At the PET-OMat-S (machine-learned potential) level, hexagonal CrWN₂ (P6̄m2) (-0.5% (0001) biaxial strain) shows a volume per atom of 9 Å³/atom.
According to MACE-MPA-0 (machine-learned potential), orthorhombic InAs (Cmcm) (remark: doubtful) has a volume per atom of 25 Å³/atom. When InAs (F-43m) is measured, the volume is 27.79 Å³/atom (diffraction).
According to EAM (force field), FePt2Ni4 (R-3m) has a volume per atom of 12 Å³/atom.
According to SevenNet-0 (machine-learned potential), rhombohedral MgAg (R3̄m) has a volume per atom of 19 Å³/atom. Experiment gives MgAg (Pm-3m) a volume of 18.00 Å³/atom (diffraction).
At the GGA-PBEsol level, orthorhombic ordered Sn₀.₅Si₀.₅O₂ (Cmmm) (ε_[100] = -0.8%, uniaxial) shows a volume per atom of 10 Å³/atom.
At the PET-OMat-S (machine-learned potential) level, D019 Fe3Sn (P63/mmc) shows a volume per atom of 14 Å³/atom. Measurements on Fe3Sn (P63/mmc) find a volume of 13.98 Å³/atom (diffraction).
At the GGA-PBE level, tetragonal ordered ZnSe₀.₅Te₀.₅ (P4̄m2) shows a volume per atom of 26 Å³/atom.
According to GGA-PBEsol, ErGa3 (Pm-3m) (at 10 GPa) has a volume per atom of 16 Å³/atom. When ErGa3 (Pm-3m) at ambient pressure is measured, the volume is 18.67 Å³/atom (diffraction).
According to SevenNet-0 (machine-learned potential), orthorhombic Fe₅Co₃ (Cmmm) (remark: doubtful: it relaxed to a cell whose proportions differ from the given one's by over 8%) has a volume per atom of 11 Å³/atom.
According to GGA-PBE, orthorhombic KFe₂Se₃ (Cmcm) has a volume per atom of 25 Å³/atom.
According to GGA-PBEsol, BiSbO4 (P-4m2) (at 5 GPa) has a volume per atom of 12 Å³/atom. Experiment gives BiSbO4 (C2/c) at ambient pressure a volume of 12.86 Å³/atom (293 K, diffraction).
At the GGA-PBEsol level, MgCd2ZnS4 (R3m) shows a volume per atom of 23 Å³/atom.
At the PET-MAD-S 1.6 (machine-learned potential) level, Nb2CN (Cmmm) shows a volume per atom of 11 Å³/atom.
According to GGA-PBE, trigonal InGaAlP₃ (P3m1) has a volume per atom of 23 Å³/atom.
At the PBE+U level, Ca2RuCrO6 (P4/mmm) shows a volume per atom of 12 Å³/atom.
According to GGA-PBEsol, orthorhombic Ta₃N₅ (Imm2) has a volume per atom of 11 Å³/atom. Experimentally, Ta3N5 (Cmcm) has a volume of 12.82 Å³/atom (diffraction).